Computed values

Within vdW-DF-cx, Zn3P2S8 (space group P-4n2) is found to have a lattice parameter a of 7.712 Å and a lattice parameter c of 9.084 Å. As measured, Zn3P2S8 (P-4n2) has a = 7.823, c = 9.053 Å (diffraction). B2 TiNi (space group Pm-3m) was studied in AM05, where its bulk modulus B0 equals 176 GPa. In experiments on it, the bulk modulus is 140 GPa (B2). Within LAK, CsCl-type HfRh is found to have a mean atomic volume of 18 Å3/atom. When it is measured, the volume is 16.80 Å³/atom (diffraction). CoB (space group Pnma) was studied in optB88-vdW, where its calculated energy gap equals 0.0 eV. In the lab, CoB (Pnma) shows a band gap of 0 eV (a metal, no gap). Within DFT (PBE), NaCl-type holmium mononitride is found to have a ΔHf of -1.7 eV/atom. Experiment gives it a formation enthalpy of -356 kJ/mol (rock salt). Within r²SCAN+D3, Pt (platinum) (space group Fm-3m, No. 225) is found to have a mean atomic volume of 15 Å3/atom. Experiment gives it a volume of 15.09 Å³/atom (diffraction). Within r²SCAN0, B19 TiPd (space group Pmma) is found to have a lattice parameter a of 4.511 Å, a length of lattice vector b of 2.829 Å and a lattice parameter c of 4.854 Å. As measured, TiPd (Pmma) has a = 4.55 Å (powder, X-ray diffraction, on the paper's own axes). Within r²SCAN with independent particles and HSE06's gap, at 589 nm, wurtzite zinc(II) oxide (structure from r2SCAN relaxation) is found to have an optical refractive index of 2.05 and a birefringence of 0.00421. In experiments on it, the refractive index is 2.02 (hexagonal, anisotropic) and the size of the birefringence is 0.016 (zincite, at 589 nm, natural crystal, 99.63% ZnO).